{"formula": "Ba2TiSnS6", "sg": "P4mm", "case": "ε_biax = -0.8% in the (001) plane", "xc": "r²SCAN", "V/N [Å^3/atom]": 25.8}
{"formula": "Ba2CaSn2O7", "sg": "I4/mmm", "case": "at 10 GPa", "xc": "WC", "computed band gap [eV]": 2.70}
{"formula": "Nb3In", "sg": "P4/mmm", "xc": "HSE", "stiffness matrix element C33 [GPa]": 198.6, "stiffness matrix element C44 [GPa]": 70.49, "Voigt-Reuss-Hill Poisson ratio ν_VRH": 0.310, "polycrystalline longitudinal sound velocity [km/s]": 5.272, "vt (polycrystal) [km/s]": 2.766, "elastic Debye temperature θD [K]": 347.1}
{"formula": "TiW2Al6", "sg": "C222", "xc": "r²SCAN", "electronic DOS in a window of about ±0.2 eV centered on the Fermi energy [states/eV per atom]": 0.716}
{"formula": "La4ZnAg2Ga", "sg": "R-3m", "xc": "r²SCAN", "crystal density [g/cm^3]": 6.873, "mean NN distance [Å]": 3.261, "lattice parameter a [Å]": 5.365, "c-axis lattice parameter [Å]": 26.35, "⟨dNN⟩ (Zn site, 8-fold coordination) [Å]": 3.293}
{"formula": "MnFe2PdPt2", "sg": "P4mm", "xc": "r²SCAN", "remark": "not the ground state", "vt (polycrystal) [km/s]": 2.475, "elastic Debye temperature θD [K]": 340.5}
{"formula": "Y4Co3Pt", "sg": "P4/mmm", "xc": "GGA-PBEsol", "crystal density [g/cm^3]": 8.122, "mean NN distance [Å]": 2.880, "lattice parameter a [Å]": 4.716, "c-axis lattice parameter [Å]": 6.686, "⟨dNN⟩ (Co site, 8-fold coordination) [Å]": 2.884}
{"formula": "LuNi2", "sg": "Fd-3m", "case": "on the lattice of ScNi2", "xc": "HSE", "min. optical phonon freq. at Γ (imag. as negative) [cm-1]": 126.5}
{"formula": "Ti6RhPd", "sg": "Pm-3", "xc": "MS-PBEl", "E_form [eV per atom]": -0.42}
{"formula": "CrS2", "sg": "P-3m1", "xc": "rev-vdW-DF2", "E_form [eV per atom]": -0.69}
{"formula": "MgRuIn", "sg": "Amm2", "xc": "HSE", "electronic DOS in a window of about ±0.2 eV centered on the Fermi energy [states/eV per atom]": 0.292}
{"formula": "Ca5TaSb3O15", "sg": "P3m1", "xc": "MACE-MPA-0 (machine-learned potential)", "V/N [Å^3/atom]": 13.2}
{"formula": "VMoSi3C5", "sg": "P3m1", "case": "in the unit cell of TaMoSi3C5", "xc": "SCAN+rVV10", "electronic DOS in a window of about ±0.2 eV centered on the Fermi energy [states/eV per atom]": 0.291}
{"formula": "Na2H4ScO4Cl", "sg": "P4/nmm", "case": "on the lattice of Na2H4AlO4Cl", "xc": "DD-r2SCANH", "computed Eg (direct) [eV]": 8.709}
{"formula": "Bi8SeS5Te6", "sg": "Pm", "xc": "r2SCAN+D3(BJ)", "V/N [Å^3/atom]": 30.5}
{"formula": "Co2PtNi3", "sg": "P3m1", "xc": "PBEsol+SOC", "electronic DOS in a window of about ±0.2 eV centered on the Fermi energy [states/eV per atom]": 1.256, "largest local magnetic moment (spin contribution) [μB]": 1.762, "max. abs. orbital moment on a single atom [μB]": 0.087}
{"formula": "C", "sg": "C2/m", "case": "[100] axis strained uniaxially by -0.5%", "xc": "SCC-DFTB (tight binding)", "directional harmonic mean hole mass ⟨1/mh*⟩⁻¹ [m0]": 0.704, "energy difference ΔE with respect to the unstrained lattice [meV/atom]": 0.628, "uniaxial stress σ (positive in tension) [GPa]": -6.687, "experiment": "C (diamond, Fd-3m): hole mass 1.1 m_e (single crystal, effective mass from Hall data, natural p-type, Hall measurements)"}
{"formula": "BaAgAuSiTe3Se", "sg": "P1", "xc": "HSE", "V/N [Å^3/atom]": 31.8}
{"formula": "WSi2", "sg": "Pnma", "case": "ε_biax = -1.6% in the (001) plane", "xc": "r²SCAN", "lattice parameter a [Å]": 5.973, "lattice constant b [Å]": 3.287, "c-axis lattice parameter [Å]": 8.413, "crystal density [g/cm^3]": 9.652, "mean NN distance [Å]": 2.473, "d_min(Si–first shell) [Å]": 2.385, "experiment": "unstrained WSi2 (tetragonal, I4/mmm): density 9.87 g/cm³ (theoretical density)"}
{"formula": "Ag2SnCl6", "sg": "R-3", "case": "ε_biax = -3% in the (0001) plane", "xc": "rev-vdW-DF2", "CBM effective mass [m0]": 0.47}
{"formula": "TaNb6Co6", "sg": "R-3m", "case": "ε_biax = +0.75% in the (10-10) plane", "xc": "r²SCAN", "V/N [Å^3/atom]": 14.2}
{"formula": "TiTaNb", "sg": "P3m1", "xc": "GGA-PBEsol", "V/N [Å^3/atom]": 17.2}
{"formula": "PtV2S6", "sg": "C2/m", "case": "pressurized to 6 GPa", "xc": "r2SCAN+SOC", "electronic DOS in a window of about ±0.2 eV centered on the Fermi energy [states/eV per atom]": 0.171}
{"formula": "hexagonal GeO2", "xc": "r²SCAN", "stiffness matrix element C33 [GPa]": 113.7, "stiffness matrix element C44 [GPa]": 32.20, "Voigt-Reuss-Hill Poisson ratio ν_VRH": 0.252, "polycrystalline longitudinal sound velocity [km/s]": 4.299, "vt (polycrystal) [km/s]": 2.476, "elastic Debye temperature θD [K]": 342.8, "experiment": "C33 118 GPa (single crystal, Brillouin scattering), C44 38.6 GPa (single crystal, Brillouin scattering), longitudinal speed of sound 4.1 km/s (α-quartz, polycrystal), transverse speed of sound 2.55 km/s (α-quartz, polycrystal); GeO2 (amorphous): Debye temperature 307 K (from elastic constants, sound velocities); GeO2 (amorphous, vitreous): Poisson's ratio 0.197 (298 K)"}